1. Cu2ZnSiSe4 (I-42m, no. 121): HSE06 calculated smallest direct gap 1.61 eV [lab value: Cu2ZnSiSe4 (wurtz-stannite, Pmn21): smallest direct gap 2.35 eV (300 K)]
2. alpha-Sr3(PO4)2 (R-3m): PBE calculated smallest direct gap 5.62 eV
3. RbNaP2O6 (P1, no. 1): HSE06 calculated smallest direct gap 7.32 eV
4. elpasolite-type K2NaGaF6 (Fm-3m): HSE06 calculated smallest direct gap 8.83 eV
5. Mg2NCl (P63/mmc, no. 194): HSE06 calculated smallest direct gap 3.65 eV
6. Li4PbO4 (C2, no. 5): HSE06 calculated smallest direct gap 3.02 eV
7. MnO3Cl (Cmc21, no. 36): PBE calculated smallest direct gap 2.11 eV
8. orthorhombic SiP2 (Pbam, no. 55): r2SCAN+rVV10 calculated smallest direct gap 1.40 eV [lab value: optical gap 1.89 eV (300 K, optical absorption)]